Simulation summary

crystal; symmetry; system; functional; remark; result; lab value
CaMgZnAl; F-43m; at 1.5 gigapascals; DFT-LDA; without LO-TO splitting; maximum zone-center phonon frequency (no LO-TO splitting) 276 cm^-1; -
Sc2S; P6_3/mmc; -; r2SCAN meta-GGA; -; calculated energy gap 0.0 eV; -
Co4Pt; Immm; -; r2SCAN meta-GGA; without LO-TO splitting; maximum zone-center phonon frequency (no LO-TO splitting) 252 cm^-1; -
Sn4SSe2Te; C2/m; -; r2SCAN meta-GGA; -; volume per atom 28 A^3/atom; -
TlGeSbBr6; P312; -; DD-r2SCANH; -; calculated energy gap 3.3 eV; -
LaCd2SnGe; I4mm; fixed LaAg2SnGe cell; HISS; -; DOS near E_F (about ±0.2 eV) 0.321 states/eV per atom; -
Ba4Cd; I4/m; -; DFT (PBEsol); -; E_form -0.1 eV/atom; -
TaZr3C4; Pm-3m; -; r2SCAN meta-GGA; -; E_form -1.0 eV/atom; -
wurtzite ZnTe; -; -0.75% [11-20] uniaxial strain; r2SCAN meta-GGA; -; calculated minimum direct band gap 1.814 eV; ZnTe (P63mc): band gap 2.3 eV (nanostructure, micro-photoluminescence of single nanowires at room temperature)
VSe2; P6_3mc; -; HSE06+D3(BJ); -; volume per atom 19 A^3/atom; -
CsLiCu2Br4; I222; -; r2SCAN meta-GGA; -; volume per atom 32 A^3/atom; -
Rh5Ni; P4/mmm; -; BEEF-vdW; -; lowest zone-centre optic mode frequency (negative when imaginary) 94.47 cm^-1; -